Hf2Zn2Sn (Cmmm) by r²SCAN+rVV10+SOC => volume 18.1 Å³ per atom
L12 Fe3Ga by PET-OMat-S (machine-learned potential) => volume 12.2 Å³ per atom [expt.: volume = 12.67 Å³/atom (diffraction)]
Ag2AuZn (I-4m2) by HSEsol => volume 16.1 Å³ per atom
Ag2CdSiSe3Te (Cm) by r²SCAN-L => volume 27.4 Å³ per atom
HfMgN2 (R-3m), uniaxially strained by -1% along [0001] by rVV10 => volume 11.4 Å³ per atom
In3Al2As3Sb2 (R3m), +3% biaxial strain in the (10-10) plane by DFT-HSE06 => volume 29.9 Å³ per atom
AsCaK (P4/nmm) by DFT-r2SCAN => volume 33.4 Å³ per atom
O8Sc4Si (C2/m) by DFT-r2SCAN => volume 11.3 Å³ per atom
Ag2Br3Cl2Cs3 (I4/mmm), uniaxially strained by +2% along [110] by DFT-PBEsol => volume 35.9 Å³ per atom
GaBP2 (Cm) by r²SCAN+D3(BJ) => volume 15.3 Å³ per atom
Au4CaP4Sr3 (C2/m) by DFT-r2SCAN => volume 22.6 Å³ per atom
BaSrCrTaO6 (F-43m), at 6 GPa by HSE12 (remark: not the ground state) => volume 12.2 Å³ per atom